{"compound": "monoclinic Fe₂Mn₃B₂", "space_group": "C2/c", "method": "r2SCAN", "V/N [A^3/atom]": 10.4}
{"compound": "monoclinic PbBa₂TeO₆", "space_group": "C2/m", "method": "r2SCAN", "V/N [A^3/atom]": 16.2}
{"compound": "RhAsTe", "space_group": "P213", "method": "r2SCAN", "V/N [A^3/atom]": 19.9}
{"compound": "BaZn2BiAs", "space_group": "Pnma", "method": "r2SCAN+D3", "V/N [A^3/atom]": 25.9}
{"compound": "Ba3Zr2O7", "space_group": "I4/mmm", "method": "r2SCAN+rVV10", "V/N [A^3/atom]": 15.9}
{"compound": "monoclinic V₂O₅", "space_group": "C2/m", "system": "no spin", "method": "r2SCAN+rVV10", "V/N [A^3/atom]": 13.2, "observed": "V2O5 (C2/m): volume 12.42 Å³/atom (diffraction)"}
{"compound": "monoclinic LuTlRb₂F₆", "space_group": "P2₁", "method": "HSE06", "V/N [A^3/atom]": 20.6}
{"compound": "hexagonal Al₃AgTh₂", "space_group": "P6/mmm", "method": "r2SCAN", "V/N [A^3/atom]": 23.3}